Within r2SCAN, Th₂Ni₃IrGe₄ (thorium nickel iridium germanide) in P4mm is found to have a density of 10.87 g/cm³, an energy above competing phases of 17 meV/atom, a cohesive energy of 5.61 eV/atom and a states at Fermi level of 0.47 per eV per atom.

Within r2SCAN+U, La3Ni2O7 in I4/mmm (remark: the magnetic order is undecided) is found to have a largest atomic moment of 1.42 μB, a magnetisation of 0.23 T, a size of the spin polarisation at Fermi level of 100 % and a lead of parallel spins over the best other order of 0.0 meV per magnetic atom. As measured, La3Ni2O7 (Cmcm) has an ordered moment of 0.66 μB (powder, for Ni, 4 K, muon spin rotation).

Ag₃BiSe₃ (silver bismuth selenide) in R3c was studied in r2SCAN+D4, where its volume equals 24.3 Å³ per atom.

Within r2SCAN, SrTiB₂O₆ in R3̄ is found to have a net moment of 0.00 μB per atom.

Within PBE, ZrNb2B4 in Immm is found to have a volume of 10.9 Å³ per atom.

Within r2SCAN, the Sc-Rh-Al compound Sc₂RhAl₃ in R3̄m is found to have a net moment of 0.00 μB per atom.

Within r2SCAN, KNaCd₂H₆ (potassium sodium cadmium hydride) in R32 is found to have an energy of formation of -0.04 eV per atom.

YPtGe (yttrium platinum germanide) in Imm2 was studied in PBEsol, where its density equals 10.38 g/cm³ and its states at Fermi level equals 0.64 per eV per atom.

Within HSE06, Hg₄AsI in P4/nbm is found to have a calculated band gap of 0.00 eV.

Mn2SnSb in P-6m2 was studied in r2SCAN, where its density equals 6.90 g/cm³, its cohesive energy equals 3.20 eV/atom and its states at Fermi level equals 0.384 per eV per atom.

Within r2SCAN, NaTaS₃ (sodium tantalum sulfide) in Cmcm is found to have a volume of 19.5 Å³ per atom.

BiTeI in P3m1 (gap: HSE06, wavelength: 589, thickness: 500) was studied in r2SCAN+D4 with independent particles and HSE06's gap, at 589 nm, where its refractive index at 589 nm equals 4.31 and its birefringence at 589 nm equals 0.710.

VBr₂Cl in C2/m was studied in r2SCAN+U+rVV10, where its volume equals 26.4 Å³ per atom.

CrSeCl in Pmmn was studied in PBE, where its net moment equals 1.00 μB per atom.

bracewellite (CrO₂H) was studied in r2SCAN, where its energy of formation equals -1.93 eV per atom. In experiments on Cr2O3(H2O) (phase not stated), the formation enthalpy is -360 kcal/mol (298 K).

Within HSE06, Ti₂BaN₂Se₂ in Immm is found to have an energy of formation of -1.64 eV per atom.